First-principles data

Experiment gives unstrained La2NiO4 (phase not stated) an ordered moment of 1.68 μB (for Ni, neutron diffraction). Within DFT-PBEsol, La₂NiO₄ (lanthanum nickel oxide) in I4/mmm (applied [100]–[001] shear of +1.8%) (remark: not the ground state) is found to have a density of states within about 0.2 eV of the Fermi energy of 0.261 states/eV per atom, a spin polarisation of the electronic states near the Fermi level of -57.48 % and a maximum site-projected spin moment of 0.365 μB.

VZr₃Sb₂As₂ in P6̄m2 was studied in DFT-PBEsol, where its atomic volume equals 20.5 Å3/atom.

Zn2Hf7O16 in R-3 was studied in DFT-HSE06, where its calculated minimum direct energy gap equals 4.898 eV.

Within DFT-HSE06, SeS₂ in P3̄m1 is found to have a calculated minimum direct energy gap of 1.212 eV.

InAl₃Zn₄Rh₄Ir₄ in P4̄2m was studied in DFT-PBEsol, where its heat of formation equals -0.56 eV per atom.

Ba₃Ag₂Sb₄ (barium silver antimonide) in C2/m (applied [001]–[010] shear of +1.5%) was studied in DFT-r2SCAN, where its energy difference ΔE with respect to the unstrained lattice equals 0.289 meV/atom and its τ_shear equals 0.192 GPa.

Within DFT-HSE06, intermetallic Ni₃Au₃Ga₂ in Pmmm is found to have a bulk modulus K of 162 GPa.

Zn₂OSe in P4/nmm was studied in DFT-PBEsol, where its atomic volume equals 14.6 Å3/atom.

Within optB88-vdW, CsRbPtH₄ (cesium rubidium platinum hydride) in I4̄m2 (-1% uniaxial strain parallel to [100]) is found to have an energy difference ΔE with respect to the unstrained lattice of 0.062 meV/atom and a σ (uniaxial, tension positive) of -0.092 GPa.

intermetallic In₄Bi in P3̄m1 was studied in WC (remark: doubtful: it includes the strain energy of another functional's geometry), where its heat of formation equals 0.02 eV per atom.

Within BEEF-vdW, intermetallic FeCo₄Ni₈ in C2/m is found to have a net magnetization of 1.09 Bohr magnetons per atom.

In₃AlP₄ (indium aluminum phosphide) in R3̄m (+1.5% uniaxial strain parallel to [0001]) was studied in DFT-PBEsol (remark: doubtful), where its density of states within about 0.2 eV of the Fermi energy equals 0.478 states/eV per atom.

Pt₃Se₄ (platinum selenide) in C2/m was studied in DFT-HSE06, where its heat of formation equals -0.25 eV per atom.

BaCr₂O₅ (barium chromium oxide) in Pmmn (+3% uniaxial strain parallel to [001]) was studied in DFT-HSE06, where its a equals 3.935 angstrom, its unit cell dimension b equals 10.13 angstrom, its cell parameter along the c axis equals 5.793 angstrom, its density equals 4.621 g/cm3, its average nearest-neighbour interatomic distance equals 1.852 angstrom and its min. O–1NN distance equals 1.664 angstrom.

Within SevenNet-l3i5+D3(BJ) (machine-learned potential), Ga₂TeSe₂ in P1 (+2.4% isotropic strain within the (001) plane) is found to have an energy difference ΔE with respect to the unstrained lattice of 6.862 meV/atom and a mean in-plane stress (negative in compression) of 1.617 GPa.

Within DFT-r2SCAN, intermetallic Cu₃ZnAl₂ in Imma (-3.6% isotropic strain within the (001) plane) is found to have a maximum first-shell bond length around zinc of 2.576 angstrom and a strain along the (001) plane normal of 2.510 %.

LiSr₂CuO₄ (lithium strontium copper oxide) in P4/mmm (lattice parameters set to LiSr₂AgO₄ values) was studied in PBEsol+DMFT, where its largest persistent d-electron local moment in the paramagnet equals 0.020 μB and its maximum equal-time d-shell moment equals 0.804 μB.

Within LAK, BaIrRhO6 in P312 (at 4 GPa) (remark: doubtful: the average over energy may be far from the value at the Fermi level itself, and can even change the other way) is found to have a density of states within about 0.2 eV of the Fermi energy of 0.371 states/eV per atom.

Within r2SCAN+rVV10, CaNiF₆ (calcium nickel fluoride) in R3̄ (remark: doubtful: it includes the strain energy of another functional's geometry) is found to have a heat of formation of -2.68 eV per atom.

In the lab, BiSeBr (Pnma) shows a smallest direct gap of 1.54 eV (film, room-temperature photoluminescence peak). Within DD-RSH-CAM, BiSeBr in P2₁/m is found to have a calculated minimum direct energy gap of 2.475 eV.

Within DFT-PBEsol, intermetallic WCo₅ in Cmmm is found to have a net magnetization of 0.75 Bohr magnetons per atom.

Na₄Si₃Ge in Pmm2 was studied in DFT-PBEsol, where its density equals 2.190 g/cm3, its average nearest-neighbour interatomic distance equals 2.711 angstrom, its a equals 3.827 angstrom, its unit cell dimension b equals 4.612 angstrom, its cell parameter along the c axis equals 10.69 angstrom and its Si-site bond length averaged over the 2 nearest neighbours equals 2.351 angstrom.

intermetallic FeCu₃ in I4/mmm was studied in SevenNet-l3i5 (machine-learned potential), where its minimum optical phonon frequency ω_min at the Γ point (imaginary modes negative) equals 155.2 1/cm.

Within r2SCAN+rVV10, C4H10Br2CuN10 in P-1 (remark: doubtful) is found to have a hole effective mass (harmonic mean over directions) of 5.787 mₑ.

intermetallic Fe₂PdNi₆ in C2/m was studied in HISS, where its net magnetization equals 1.30 Bohr magnetons per atom.

Within HSE12s, HgAgCuSiS₄ in I4̄ is found to have a calculated minimum direct energy gap of 1.783 eV.

FeTi2Ga2 in P4/mbm (+3% biaxial strain in the (001) plane) was studied in DFT-r2SCAN (remark: doubtful), where its atomic volume equals 15.6 Å3/atom.

Within DFT-HSE06, intermetallic Mn₂CoZn in F4̄3m (remark: not the ground state) is found to have a calculated E_gap of 0.00 eV.

In the lab, unstrained Nb5Se4 (I4/m) shows a band gap of 0 eV (a metal, no gap). Within DFT-PBEsol, Nb₅Se₄ (niobium selenide) in I4/m (-0.75% uniaxial strain parallel to [100]) is found to have a calculated E_gap of 0.00 eV.

Within DFT-r2SCAN, intermetallic Sc₄CdCu₂Zn in R3̄m is found to have a density of states within about 0.2 eV of the Fermi energy of 0.713 states/eV per atom, an arithmetic mean of the Voigt and Reuss shear moduli of 40.79 GPa, a polycrystalline Young's modulus (Hill) of 105.5 GPa, a second-order elastic constant C11 of 150.2 GPa, a second-order elastic constant C12 of 59.17 GPa and a second-order elastic constant C13 of 47.42 GPa.

Within WC, NaClF in I4/mmm is found to have an atomic volume of 16.9 Å3/atom.

Within DFT-HSE06, RbTiBr₃ (rubidium titanium bromide) in P6₃/mmc (biaxially strained by -2.4% in the (112̄0) plane, cell otherwise fixed) (remark: doubtful: the k-mesh, or the interpolation on it, may be too coarse) is found to have a maximum site-projected spin moment of 0.755 μB.